r2SCAN+D3(BJ) run on cubic perovskite CsMgCl₃ finished: theoretical energy band gap = 4.95 eV; vs experimental value: CsMgCl3 (P63/mmc): band gap = 8.5 eV
HSE12 run on cubic Nb₆IrAl [#200], lattice parameters set to W₆IrAl values finished: theoretical energy band gap = 0.00 eV
HSEsol+SOC run on orthorhombic InGa₃Sb₄ [#25] finished: theoretical energy band gap = 0.16 eV; vs experimental value: Ga0.75In0.25Sb (alloy, F-43m): band gap = 0.5 eV (polycrystal, 300 K, electrical and optical)
DFT-HSE06 run on MgCd3SeTe3 [R3m], +2.4% shear strain between [11-20] and [0001] finished: theoretical energy band gap = 1.63 eV